Benchmark for cubic Cs3AlF6 (Fm-3m)

Lattice constant a: experiment: 9.323 Å (diffraction) | calculated: DFT (PBEsol) 9.219 Å; DFT (r2SCAN) 9.265 Å
Volume: experiment: 20.26 Å³/atom (diffraction) | calculated: RPBE 22.2 Å³/atom; r2SCAN+rVV10 19.39 Å³/atom; DFT (r2SCAN) 19.88 Å³/atom; PET-MAD-S 1.6 (machine-learned potential) 19.79 Å³/atom; SevenNet-l3i5 (machine-learned potential) 20.93 Å³/atom; DFT (PBEsol) 19.59 Å³/atom; MACE-MPA-0 (machine-learned potential) 20.96 Å³/atom; DFT (PBE) 20.95 Å³/atom